Calculated properties

According to r2SCAN+rVV10, MgZrAs2Se6 (P-1) has a volume of 24.1 Å³ per atom. At the DFT-r2SCAN level, Bi4Zn3Ba3 (P21/m, no. 11) shows a magnetic moment of 0.00 μB per atom. At the DFT-r2SCAN level, MnGeSi2N5 (P-1, no. 2) shows a largest atomic moment of 3.16 μB, a magnetisation of 0.00 T and a lead of parallel spins over the best other order of -123 meV per magnetic atom. According to DFT-r2SCAN, NiInC (P-1) has a formation energy of -0.05 eV per atom. According to DFT-r2SCAN, VLa6N (P2/c, no. 13) has a volume of 31.1 Å³ per atom. At the DFT-r2SCAN level, V2CN (P63/mmc, no. 194) shows a volume of 8.7 Å³ per atom. According to DFT-HSE06, Ru2Ba5O10 (P63/mmc, no. 194) has a calculated least direct gap of 2.34 eV. According to DFT-r2SCAN, CoFe (P63/mmc, no. 194) has a volume of 11.6 Å³ per atom. Experimentally, CoFe (Pm-3m) has a volume of 11.66 Å³/atom (diffraction).